BiMoN2 [R-3m] | mBEEF | density of states within about 0.2 eV of the Fermi level: 0.742 states/eV per atom | mean Fermi velocity: 4.076 10⁵ m/s
Fe2P2O7 [C2/m], +1% uniaxial strain along [010], other dimensions held | GGA-PBEsol (remark: doubtful: the gap is so narrow that the bands may be inverted) | hole mass (harmonic mean over directions): 5.186 m_e
NpP [Fm-3m] | SevenNet-0 (machine-learned potential) | volume: 22.2 Å³ per atom
Cu2ZnSiSe4 [Pmn21], -1% biaxial strain in the (010) plane | r2SCANh | computed band gap: 1.67 eV; vs experiment: Cu2ZnSiSe4 (Pmn21): band gap = 2.35 eV (roughly, a direct gap, at room temperature, by electrolyte electroreflectance, on a single crystal)
Al₅Cr₂V₂ [Immm] | r²SCAN (remark: doubtful) | volume: 14.9 Å³ per atom
CdPbSTe [R3m] | OFR2 (remark: doubtful: the gap is so narrow that the bands may be inverted) | hole mass (harmonic mean over directions): 0.334 m_e
Hf₃C₂ [P4/mbm] | r²SCAN | volume: 13.6 Å³ per atom
VGaSe₄ [P-1] | HSE | largest spin moment on one atom: 1.665 μB